* cubic HfO2 (Fm-3m), at 9 GPa: HSE06@PBE calculated direct gap E$_g$,dir 5.691 eV; vs experiment: HfO2 (monoclinic, P21/c) at ambient pressure: smallest direct gap 5.61 eV (powder, 300 K, diffuse reflectance)
* ZnCdSe$_2$ (R3m): r²SCAN calculated direct gap E$_g$,dir 1.184 eV; vs experiment: ZnCdSe2 (alloy, F-43m): band gap 2.1 eV (experimental value quoted from Adachi's 2009 compilation)
* MgZn3S2Se2 (P3m1), at 8 GPa: HSE06@PBE calculated direct gap E$_g$,dir 3.309 eV
* Ga$_2$PAs (Pmn2$_1$): PBE+D3(BJ) calculated direct gap E$_g$,dir 0.980 eV; vs experiment: GaP0.5As0.5 (alloy, F-43m): smallest direct gap 2.04 eV (polycrystal, 1e+17 carriers per cm³, 300 K, electroreflectance)
* Zn$_2$CdSSe$_2$ (P3m1): GW (G₀W₀@PBE) calculated direct gap E$_g$,dir 1.946 eV
* Al2O3 (R-3): r²SCAN calculated direct gap E$_g$,dir 6.616 eV; vs experiment: Al2O3 (α (sapphire), R-3c): band gap 8.8 eV
* cubic barium zirconate, -2.4% uniaxial strain along [110], other dimensions held: HSE06@PBE calculated direct gap E$_g$,dir 5.151 eV; vs experiment: unstrained BaZrO3 (cubic perovskite, Pm-3m): smallest direct gap 5.3 eV (Γ-Γ)
* ZnCdMg$_6$O$_8$ (P2/m), +1.5% biaxial strain in the (010) plane: HSE06@PBE calculated direct gap E$_g$,dir 4.256 eV
* Zn$_3$MgO$_4$ (Pmm2), +1.6% uniaxial strain along [100], other dimensions held: GGA-PBE calculated direct gap E$_g$,dir 1.175 eV; vs experiment: Mg0.25Zn0.75O (alloy, wurtzite, P63mc): band gap 3.8 eV (film, 300 K, optical absorption)
* GeSb$_2$Se$_4$, 2D slab: DFT-LDA (remark: doubtful: the gap is so narrow that the bands may be crossed or inverted) calculated direct gap E$_g$,dir 0.397 eV
* wurtzite zinc telluride, at 6 GPa: HSE calculated direct gap E$_g$,dir 2.610 eV; vs experiment: ZnTe (P63mc): band gap 2.3 eV (nanostructure, micro-photoluminescence of single nanowires at room temperature)
* Cd5S2Se3 (C2/m), +4.5% shear strain between [100] and [010]: r²SCAN (remark: doubtful: the gap is so narrow that the bands may be crossed or inverted) calculated direct gap E$_g$,dir 0.162 eV
* FeTeSe (Pmn21), +1.5% uniaxial strain along [010], other dimensions held: GGA-PBEsol (remark: doubtful: the gap is so narrow that the bands may be crossed or inverted) calculated direct gap E$_g$,dir 0.508 eV
* gamma-germanium nitride (Fd$\bar{3}$m): optB86b-vdW calculated direct gap E$_g$,dir 2.235 eV
* cesium hexafluorosilicate (Fm$\bar{3}$m): GGA-PBEsol calculated direct gap E$_g$,dir 7.221 eV
* Zr$_3$HfO$_8$ (P$\bar{4}$m2), +3.6% uniaxial strain along [001], other dimensions held: GGA-PBE calculated direct gap E$_g$,dir 4.224 eV
* orthorhombic barium titanate: GGA-PBEsol calculated direct gap E$_g$,dir 2.483 eV; vs experiment: BaTiO3 (tetragonal, P4mm): smallest direct gap 3.05 eV (single crystal, 298 K, from k^2 extrapolation, optical absorption edge)
* SiGe (Pmma): GGA-PBE calculated direct gap E$_g$,dir 0.450 eV
* wurtzite indium phosphide: TPSS calculated direct gap E$_g$,dir 0.684 eV; vs experiment: InP (P63mc): band gap 1.42 eV (nanostructure, 300 K, photoluminescence)
* h-boron nitride, +2% uniaxial strain along [11-20]: DFT-LDA calculated direct gap E$_g$,dir 3.352 eV; vs experiment: BN (hexagonal (layered), P63/mmc): smallest direct gap 6.42 eV (film, 300 K, photocurrent excitation spectroscopy)
* LiPt2S3 (R-3m): HSE06@PBE calculated direct gap E$_g$,dir 1.584 eV
* Ta2O5 (Cmmm), started as Cmmm: GGA-PBE calculated direct gap E$_g$,dir 2.929 eV; vs experiment: Ta2O5 (Amm2): band gap 4.0 eV (powder, diffuse reflectance)
* B$_4$N$_3$As (P$\bar{6}$m2): HSE06@PBE calculated direct gap E$_g$,dir 0.390 eV
* PbSnO2 (R3m), +1.5% biaxial strain in the (0001) plane: GGA-PBE calculated direct gap E$_g$,dir 1.346 eV
* cesium fluoride (F$\bar{4}$3m): PBE+SOC calculated direct gap E$_g$,dir 5.013 eV
* Al3PAs2 (P3m1), -2.4% biaxial strain in the (0001) plane: GGA-PBEsol calculated direct gap E$_g$,dir 2.212 eV
* B8N7P (Fmm2): rev-vdW-DF2 calculated direct gap E$_g$,dir 2.270 eV
* Al$_2$GaScN$_4$ (Cm): AM05 calculated direct gap E$_g$,dir 3.331 eV
* Au$_2$SrO$_4$ (I4$_1$/a): HSE06@PBE calculated direct gap E$_g$,dir 3.386 eV
* MoWS$_2$Se$_2$ (Cm), +3.6% shear strain between [010] and [001]: GW (G₀W₀@PBE) calculated direct gap E$_g$,dir 1.847 eV; vs experiment: MoWS2Se2 (alloy, P63/mmc): optical gap 1.74 eV (nanostructure, UV-Vis absorbance)
* ScNO$_4$ (I$\bar{4}$): GGA-PBE calculated direct gap E$_g$,dir 2.942 eV
* Li$_2$NaH$_3$ (P$\bar{3}$m1): GW (G₀W₀@PBE) calculated direct gap E$_g$,dir 5.890 eV